Calculated properties

[DFT (r2SCAN)] cubic AgBiCl6Cs2: cell volume per atom = 32 Å3/atom [expt.: volume 31.43 Å³/atom (293 K, diffraction)]
[hybrid DFT (HSE06)] Ba3O7Sr4 (space group No. 166): cell volume per atom = 19 Å3/atom